With GW (G₀W₀@PBEsol), we obtain for cubic barium zirconate ((001) biaxial strain, ε = -0.75%) a computed band gap Eg of 4.8 eV. Measurements on unstrained BaZrO3 (cubic perovskite, Pm-3m) find a band gap of 4.8 eV (powder, UV-visible spectroscopy). Calculations on rhombohedral ordered In0.5Ga0.5S (R3m) with HSE06@PBE yield a computed band gap Eg of 1.6 eV. With PBEsol, we obtain for GeTiO3 (Pm-3m) a computed band gap Eg of 2.0 eV. With PBEsol, we obtain for WTi2SnS8 (C2/m) a computed band gap Eg of 0.0 eV. With HSE06, we obtain for HfZr3O8 (Pm-3m) a computed band gap Eg of 5.0 eV. Calculations on stishovite (silica) (P42/mnm) with PBE yield a computed band gap Eg of 5.2 eV. Measurements on it find an optical gap of 8.75 eV (single crystal, 290 K, optical absorption threshold). Calculations on monoclinic CrFeCo2N4 (Cm) ((001) biaxial strain, ε = -1.5%) with PBEsol yield a computed band gap Eg of 0.0 eV. Calculations on monoclinic NaCuH2O2 (C2) with PBEsol+D3 yield a computed band gap Eg of 2.0 eV. Calculations on HfGe2SiO8 (C2/m) with PBEsol yield a computed band gap Eg of 2.2 eV. With PBE0, we obtain for hexagonal GST (P-3m1) (1.5 GPa) a computed band gap Eg of 0.9 eV. Experimentally, Ge2Sb2Te5 (hexagonal, P-3m1) at ambient pressure has an optical gap of 0.5 eV. Calculations on zinc-blende gallium nitride (3 GPa) with GW (G₀W₀@PBE) yield a computed band gap Eg of 2.6 eV. In experiments on GaN (cubic, F-43m) at ambient pressure, the band gap is 3.3 eV. With HSE06@PBE, we obtain for Ga3AlP4 (P3m1) a computed band gap Eg of 2.2 eV.